First-principles data

[PBEsol] PdGe (P213), at 10 GPa: V/N = 14.5 Å³ per atom; vs lab value: PdGe (Pnma) at ambient pressure: volume 15.75 Å³/atom (diffraction)
[PBEsol] SnAlInLa (Pmmm, No. 47) (remark: without LO-TO splitting): maximum zone-center phonon frequency (no LO-TO splitting) = 204 cm-1
[GFN1-xTB (tight binding)] In4As2PSb (I-4, No. 82), -1% biaxial strain parallel to (001) (remark: without LO-TO splitting): maximum zone-center phonon frequency (no LO-TO splitting) = 319 cm-1
[r²SCAN] Cu2MgSiO4 (C2/m): lowest zone-centre optic mode frequency (negative when imaginary) = 115.7 cm-1, average ε_∞ = 5.248, directionally averaged long-wavelength refractive index = 2.291